Calculated properties

Ni4Au2CuAg2 (C2/m)
functional: MACE-MPA-0 (machine-learned potential)
volume: 14.2 Å³/atom

LaZnAs2, film, in (100) orientation,, ≈8-Å-thick layer, indices in the ordered crystal's lattice basis
functional: vdW-DF-cx
calculated energy band gap: 0.00 eV

ordered ZnS0.375Se0.5Te0.125 (No. 156)
functional: r²SCAN
unit-cell edge length a: 3.971 Å
lattice constant c: 26.02 Å

Ti5PtZn2 (No. 12), indium on the zinc site, substitution level 1/8
functional: HSE06
substitution energy: -0.10 eV

Cd2GeAs4 (Pnma), Sb substituting for Cd, 1 in 8
functional: r²SCAN
calculated HOMO-LUMO energy gap ΔE_HL: 0.000 eV

Ti3FeS6 (No. 163), neutral titanium monovacancy (site 2 of 2), 40-atom supercell, elemental reference states
functional: r2SCAN+rVV10
remark: doubtful: it includes the strain energy of another functional's geometry
defect formation energy: 4.40 eV

Ba3VO5 (No. 140)
functional: PBEsol
electronic DOS in a window of about ±0.4 eV centered on the Fermi energy: 0.345 states/eV per atom
spin polarization P close to the Fermi level: 82.13 %
maximum local spin moment: 0.655 Bohr magnetons

MgHfNiCu (No. 216), manganese on the copper site, substitution level 1/8
functional: MACE-MPA-0 (machine-learned potential)
substitution energy: 0.53 eV

La2Rh3AlSi4 (No. 115), neutral rhodium monovacancy (5-fold site), 30-atom supercell
functional: WC
electronic DOS in a window of about ±0.4 eV centered on the Fermi energy: 0.513 states/eV per atom

cesium hexachloroosmate (Cs2OsCl6) (No. 225), (111) slab, film thickness 11.7 Å
functional: HSE06
maximum local spin moment: 1.625 Bohr magnetons

niobium digermanide (NbGe2) (No. 181), (0001) slab, film thickness 6.8 Å
functional: HSE06
calculated energy band gap: 0.00 eV
lab value: bulk NbGe2 (P6222): band gap = 0 eV (a metal, no gap)

Bi2Si2O7 (C2/m)
functional: SevenNet-0+D3(BJ) (machine-learned potential)
ΔH_f: -2.21 eV atom⁻¹

TaW5 (No. 12), (110) slab, film thickness 9.0 Å
functional: r²SCAN
mean nearest-neighbour distance: 2.636 Å
z_max − z_min of the slab's atomic positions: 7.646 Å
separation of the closest pair of atoms: 2.558 Å

ordered In0.6Al0.4P0.6Sb0.4 (No. 8)
functional: PBEsol
volume: 26.4 Å³/atom

TiTaMoAl (No. 99), (110) slab, film thickness 9.2 Å
functional: r²SCAN
electronic DOS in a window of about ±0.2 eV centered on the Fermi energy: 0.751 states/eV per atom

Ru4Co4Ni3Rh (No. 42)
functional: MACE-MPA-0 (machine-learned potential)
bulk modulus B_0: 236 GPa

double perovskite barium ytterbium niobate, nitrogen on the oxygen site, substitution level 1/18
functional: r²SCAN
remark: 4f levels left out; 4f moments left out
total spin moment per cell: 1.001 Bohr magnetons
maximum local spin moment: 0.560 Bohr magnetons

PtCu2 (No. 141), (001) slab, film thickness 22.3 Å
functional: PBEsol
electronic DOS in a window of about ±0.2 eV centered on the Fermi energy: 0.505 states/eV per atom

MgZrRuRh (P4mm), Sn substituting for Mg, 1 in 8
functional: MS-PBEl
remark: doubtful: it includes the strain energy of another functional's geometry
substitution energy: -1.14 eV

MoOBr4 (I4), neutral Br vacancy, 30-atom cell, from the pure elements
functional: r²SCAN
remark: doubtful: it includes the strain energy of another functional's geometry
defect formation energy: 1.03 eV

NbTi3O8 (No. 8), phosphorus on the oxygen site (site 3 of 8), substitution level 1/24
functional: HSE06
remark: doubtful: it includes the strain energy of another functional's geometry
substitution energy: 6.21 eV

LiPtIn2 (No. 225), neutral platinum monovacancy, 32-atom supercell
functional: r²SCAN
electronic DOS in a window of about ±0.4 eV centered on the Fermi energy: 0.239 states/eV per atom

Cd5S2Te3 (Imm2)
functional: PBEsol
bulk modulus B_0: 47 GPa

CeCuOTe (No. 129)
functional: HSE06
remark: doubtful
calculated energy band gap: 1.90 eV